Computed values

At the r2SCAN level, a neutral lithium interstitial defect (Li(i)) in BaO6OsTe [P312, No. 149] (27 atoms per supercell) shows a computed largest spacing between adjacent energy levels near the Fermi level of 0.696 eV and a computed electronic gap between occupied and empty levels of 0.000 eV. When undoped AgCsS3Te (β-KAgTeS3 type) is measured, the band gap is 2.4 eV. According to HSE06, a phosphorus dopant on a sulfur site (PS) (site 3 of 3) in AgCsS3Te [P21/c, No. 14] (1/12 substitution) has a computed largest spacing between adjacent energy levels near the Fermi level of 1.247 eV, a computed electronic gap between occupied and empty levels of 0.981 eV, a total spin moment ms of the cell of 1 Bohr magnetons and a largest atomic spin magnetic moment of 0.288 Bohr magnetons. In the lab, undoped GeS2 (phase not stated) shows a band gap of 3.4 eV. According to HSE06, a neutral germanium interstitial (Ge(i)) in tetragonal germanium(IV) sulfide [I-42d, No. 122] (30 atoms per supercell) has a computed largest spacing between adjacent energy levels near the Fermi level of 2.277 eV and a computed electronic gap between occupied and empty levels of 2.277 eV. According to HSE06, the strontium tin selenide SrSn4Se5 [C2/m, No. 12] has a computed largest spacing between adjacent energy levels near the Fermi level of 0.567 eV and a computed electronic gap between occupied and empty levels of 0.567 eV. Experiment gives InGaZnO4 (R-3m) a band gap of 3.5 eV (single crystal). According to RS-DDH, InGaZnO4 (IGZO) [R3m, No. 160] has a computed largest spacing between adjacent energy levels near the Fermi level of 3.672 eV and a computed electronic gap between occupied and empty levels of 3.672 eV. In the lab, undoped SrSnO3 (perovskite, Pnma) shows an optical gap of 4.06 eV. According to HSE06, an iron dopant on a tin site (FeSn) in SrSnO3 (strontium stannate) [Imma, No. 74] (1/6 substitution) has a computed largest spacing between adjacent energy levels near the Fermi level of 1.269 eV, a computed electronic gap between occupied and empty levels of 0.909 eV, a total spin moment ms of the cell of 4 Bohr magnetons and a largest atomic spin magnetic moment of 3.556 Bohr magnetons. At the r2SCAN level, the neutral indium vacancy (VIn) (site 1 of 4) in indium aluminum nitride In5Al3N8 [Pm, No. 6] (32 atoms per supercell) shows a computed largest spacing between adjacent energy levels near the Fermi level of 0.296 eV and a computed electronic gap between occupied and empty levels of 0.296 eV. According to PBEsol0, the neutral nickel vacancy (VNi) in lithium scandium nickel silicide LiScNiSi [F-43m, No. 216] (32 atoms per supercell) has a computed largest spacing between adjacent energy levels near the Fermi level of 1.000 eV and a computed electronic gap between occupied and empty levels of 1.000 eV. When undoped MgMoO4 (C2/m) is measured, the band gap is 4.97 eV (single crystal, optical absorption edge). According to BLYP, a phosphorus dopant on an oxygen site (PO) (next to 1 Mg and 2 Mo) in wolframite-type magnesium molybdate (6.25% P-doped) has a computed largest spacing between adjacent energy levels near the Fermi level of 0.919 eV and a computed electronic gap between occupied and empty levels of 0.254 eV. At the HISS level, the sodium calcium zinc oxide Na2CaZn2O4 [C2/m, No. 12] shows a computed largest spacing between adjacent energy levels near the Fermi level of 4.277 eV and a computed electronic gap between occupied and empty levels of 4.277 eV. At the LDA level, SbScSe2Te [P1, No. 1] shows a computed largest spacing between adjacent energy levels near the Fermi level of 0.269 eV and a computed electronic gap between occupied and empty levels of 0.269 eV. According to r2SCAN, Co substituting for Zn in ZnWO4 [P2/c] (1 in 8) has a computed largest spacing between adjacent energy levels near the Fermi level of 1.706 eV and a computed electronic gap between occupied and empty levels of 1.706 eV.